Computed values

PtBr₂ [Immm] / r²SCAN+rVV10 / net moment: 0.00 μB per atom
Li2Sr [Fd-3m] / r2SCAN / computed band gap: 0.00 eV
CaBa₃Se₄ [P-3m1] / r2SCAN / energy of formation: -2.28 eV per atom
NiTeSe [P-3m1] / r2SCAN / energy of formation: -0.25 eV per atom
Zr₅Te₄ [I4/m] / r²SCAN+rVV10 / density: 7.12 g/cm³ / energy above competing phases: -7 meV/atom / cohesive energy: 5.42 eV/atom / states at Fermi level: 0.62 per eV per atom
V₂Mg₃O₅ [P2₁/m] / r2SCAN / volume: 9.5 Å³ per atom
NaBF₄ [Pmn2₁] / HSE06 / volume: 12.7 Å³ per atom [experiment: NaBF4 (Cmcm): volume = 12.11 Å³/atom (diffraction)]
VCuAg₂Te₄ [P-42m] / HSE06 / computed least direct gap: 1.26 eV
VMn₂F₆ [P-31m] / PBE / computed band gap: 0.60 eV
BaY2F8 [C2/m] / DD-r²SCANH with spin-orbit coupling / excess of the least direct gap over the band gap by DD-r2SCANH: 0.06 eV
CaF₂ [P4/nmm] / PBE / energy of formation: -3.81 eV per atom [experiment: CaF2 (fluorite, Fm-3m): formation enthalpy = -1219.6 kJ/mol (298.15 K)]
CeEuAl2O6 [P4/mmm] / PBE / net moment: 0.70 μB per atom
Ni3Fe2GeO8 [R-3m] / r²SCAN+U / largest atomic moment: 3.70 μB / magnetisation: 0.33 T / lead of parallel spins over the best other order: -133 meV per magnetic atom
CaS₂ [P6₃/mmc] / HSE06+D3 / computed band gap: 3.10 eV
Zn₄PtPd₂Rh [I4/mmm] / r2SCAN / density: 11.66 g/cm³ / energy above competing phases: -8 meV/atom / cohesive energy: 3.75 eV/atom / states at Fermi level: 0.19 per eV per atom
Au₃K₃P₂ [R-3m] / HSE06 / computed least direct gap: 1.63 eV
Al₂ZnCo [P4/mmm] / r2SCAN / energy of formation: -0.23 eV per atom
Be₂Ir₃Lu [P6/mmm] / r2SCAN / volume: 14.1 Å³ per atom
SrCuAlS3 [Cmcm] / r²SCAN+rVV10 / density: 4.09 g/cm³ / energy above competing phases: 135 meV/atom / cohesive energy: 4.52 eV/atom
Ir₉Ca₅B₂Sb₂ [P-6m2] / r2SCAN / net moment: 0.00 μB per atom
CoLi₂F₅ [C2/c] / r2SCAN / largest altermagnetic splitting: 0.09 eV / mean altermagnetic splitting: 0.022 eV / lead of the best altermagnetic order over the best other: -0.5 meV per magnetic atom
Na₂Cs₂Te [P6₃/mmc] / PBE / volume: 57.5 Å³ per atom
BiTlTe₂ [R-3m], NM calculation / r²SCAN+rVV10 / density: 8.00 g/cm³ / cohesive energy: 2.82 eV/atom [experiment: BiTlTe2 (R-3m): density = 8.06 g/cm³]
Co₅Mg₃B₂ [P4/mbm] / a learned potential, on a structure that the potential relaxed and DFT didn't / volume by a learned potential, on a structure that it relaxed and DFT didn't: 11.25 Å³ per atom / formation energy by a learned potential, on a structure that it relaxed and DFT didn't: -0.107 eV per atom / energy above rivals by a learned potential, on a structure that it relaxed and DFT didn't: 42 meV per atom
PtBaCl₆ [F-43m] / HSE06 / computed band gap: 3.01 eV
PtNiMn₂Sb₂ [I-42d] / r2SCAN / energy of formation: -0.48 eV per atom
YFeB₂O₆ [R32] / r²SCAN+U / computed least direct gap: 2.76 eV
MnSrO₂ [Cmcm] / r2SCAN / density: 5.20 g/cm³ / energy above competing phases: 51 meV/atom / cohesive energy: 5.11 eV/atom
SrBa₂Sb₂ [Pnma] / r²SCAN+rVV10 / energy of formation: -1.27 eV per atom
CaNaSb [P-62m] / HSE06 / computed least direct gap: 1.52 eV
Co₄Nb₃Sb₄ [P-43m] / PBE / largest atomic moment: 0.22 μB / magnetisation: 0.05 T / size of the spin polarisation at Fermi level: 82 % / lead of parallel spins over the best other order: 4.2 meV per magnetic atom
Zr₂ThBa₃O₉ [P321] / TASK / computed excess of the least direct gap over the band gap in TASK: 0.19 eV